DFT results

We ran GGA-PBEsol on CrMn2Ni in Fm-3m (remark: doubtful) and found that its lattice constant a is 5.645 Å, its density is 8.144 g/cm³, its mean distance to the nearest neighbour is 2.444 Å and its shortest distance between two atoms is 2.444 Å. When Ag3Pt2Pd3 in Amm2, #38 is calculated with HISS, the volume is 15.8 Å³/atom. We ran r²SCAN on a neutral Ir-on-Zr antisite (Ir_Zr) in Ir3MoZr4 in I4/mmm, #139 (32 atoms/cell) and found that its density of states within about 0.4 eV of the Fermi level is 0.542 states/eV per atom. We ran r2SCAN+SOC on substitutional Mg on the Zn site (Mg_Zn) in ZnIrNb in P-62m, #189 (1/9 substitution) and found that its density of states within about 0.4 eV of the Fermi level is 0.678 states/eV per atom. We ran r2SCAN+D3(BJ) on Sb substituting for S (site 1 of 7) in TaMo3S7Te in P3m1 (1 in 28) and found that its lattice constant a is 3.243 Å, its lattice constant c is 25.36 Å, its mean distance from the doped site to its 3 nearest neighbours is 2.866 Å and its change in volume per atom is 1.316 %. We ran r²SCAN on Al4Ga2PN5 in C2 (remark: doubtful: the cell and its end members may not have kept one structure) and found that its energy of mixing from Al2GaP3 and Al2GaN3 in the Immm structure is 244.0 meV/atom. When MoTa3 in Immm, #71 is calculated with HSE, the calculated band gap is 0.00 eV. When the (110) surface of HfPdCuGa in F-43m (6.6 Å film) is calculated with HSE, the calculated band gap is 0.00 eV. When the (11-20) surface plane of Co4IrRu2 in R3m, #160 (6.5 Å thick layer) is calculated with GGA-PBEsol, the density of states within about 0.2 eV of the Fermi level is 1.343 states/eV per atom, the spin polarisation near the Fermi level is -21.00 % and the largest spin moment on one atom is 1.788 μB. We ran r²SCAN on Si8CGe7 in Pm, #6 and found that its lattice constant a is 6.626 Å, its lattice constant b is 3.826 Å and its lattice constant c is 12.67 Å. When substitutional Y on the Zr site (Y_Zr) in Zr2Be17 in R-3m, #166 (1/4 substitution) is calculated with r2SCAN+rVV10, the substitution energy is 1.02 eV. We ran HISS on an isolated sheet of WSTe in R3m, #160 (2-layer slab) (remark: doubtful) and found that its electron affinity is 2.89 eV. We ran HSE on A15 Cr and found that its density of states within about 0.2 eV of the Fermi level is 0.286 states/eV per atom. When the (110) surface plane of ordered Ge0.75Si0.25 in P2_1/m, #11 (film thickness: 10.1 Å, termination: H) is calculated with HSE, the calculated band gap is 1.80 eV. When substitutional Pb on the In site (Pb_In) in HfIn2SiO7 in Cm, #8 (1/6 substitution) is calculated with r²SCAN, the substitution energy is 2.39 eV. We ran LDA on the (110) surface of HfZrMoIr in F-43m (4.6 Å film) and found that its work function is 4.02 eV. We ran GGA-PBEsol on Ga2AuLa in Cmcm, #63 and found that its bulk modulus is 91 GPa. We ran HSE on the (0001) surface plane of InCa3N3 in P6_3/m, #176 (7.5 Å thick layer) and found that its ionization energy is 4.44 eV. Experimentally, VScO4 (I41/amd) has an optical gap of 3.49 eV (77 K, lowest band of the luminescence excitation spectrum). When scheelite-type VScO4 is calculated with evGW0@r2SCAN, the calculated widest gap near the Fermi level is 4.732 eV and the calculated gap between filled and empty levels is 4.732 eV. When substitutional Bi on the Sn site (Bi_Sn) in Ruddlesden-Popper SnBa2O4 in I4/mmm, #139 (1/5 substitution) is calculated with WC, the net spin moment of the cell is 0.980 μB and the largest spin moment on one atom is 0.199 μB. We ran r2SCAN+rVV10 on the (11-20) surface plane of ordered In0.5Al0.5P0.5Sb0.5 in R3m, #160 (10.5 Å thick layer) and found that its calculated smallest direct gap is 1.124 eV. We ran GGA-PBEsol on CrAgBaTe3 in P2_1/m, #11 and found that its shortest distance between two atoms is 2.682 Å. When the (100) surface plane of Fe4HfGe2 in P4_2/mnm, #136 (3.5 Å thick layer) is calculated with HSE12s, the net magnetic moment is 1.73 μB/atom. When Ca2Pd4InSn in P-3m1 is calculated with SevenNet-l3i5 (machine-learned potential), the formation energy is -0.72 eV/atom.